{"compound": "orthorhombic CeAl", "space_group": "Cmcm, No. 63", "method": "HSE06", "magnetic moment per atom [μB/atom]": 0.5, "experimental value": "saturation moment per atom 0.8 μB (in a saturating field, 2 K, magnetisation at 140 kOe)"}
{"compound": "iron(II) fluoride (FeF₂)", "system": "(001) thin film, ~10 Å thick, outermost F replaced by H", "method": "r2SCAN", "magnetic moment per atom [μB/atom]": 1.3}
{"compound": "rhombohedral BaReF₆", "space_group": "R3̄m, No. 166", "method": "PBEsol", "magnetic moment per atom [μB/atom]": 0.4}
{"compound": "monoclinic Mg₂NiBr₆", "space_group": "C2/m, No. 12", "system": "2D slab, thickness 1 layer", "method": "r2SCAN+D3(BJ)", "magnetic moment per atom [μB/atom]": 0.2}
{"compound": "Cr₂Rh₅", "system": "(001) thin film, film thickness ca. 10 Å, Miller–Bravais indices {11-23} in the underlying hexagonal lattice", "method": "PBEsol", "magnetic moment per atom [μB/atom]": 0.2}
{"compound": "Co₅NiGa₆", "system": "(010) thin film, approximately 12 Å thick, {110} in cubic notation", "method": "mBEEF", "magnetic moment per atom [μB/atom]": 0.4}
{"compound": "tetragonal TaTi₂O₆ (001) surface", "space_group": "P4₂/mnm, No. 136", "system": "13.4 Å thick film", "method": "PBEsol", "magnetic moment per atom [μB/atom]": 0.1}
{"compound": "Fe3Co2Ni", "space_group": "P3m1", "system": "(11-20) surface, 7.3 Å film", "method": "HSE06", "remark": "not the ground state", "magnetic moment per atom [μB/atom]": 2.3}
{"compound": "orthorhombic TiVO₄ (110) surface", "space_group": "Pmma, No. 51", "system": "4.0 Å thick film", "method": "HISS", "magnetic moment per atom [μB/atom]": 0.2}
{"compound": "monoclinic NdP₅ (001) surface", "space_group": "P2₁/m, No. 11", "system": "5.2 Å thick film", "method": "PBEsol", "magnetic moment per atom [μB/atom]": 0.5}
{"compound": "tetragonal Fe₂PtNi (100) surface", "space_group": "I4/mmm, No. 139", "system": "3.6 Å thick film", "method": "r2SCAN", "magnetic moment per atom [μB/atom]": 1.9}
{"compound": "monoclinic Pd₂Ni₃", "space_group": "Pm, No. 6", "method": "HSE06", "magnetic moment per atom [μB/atom]": 0.8}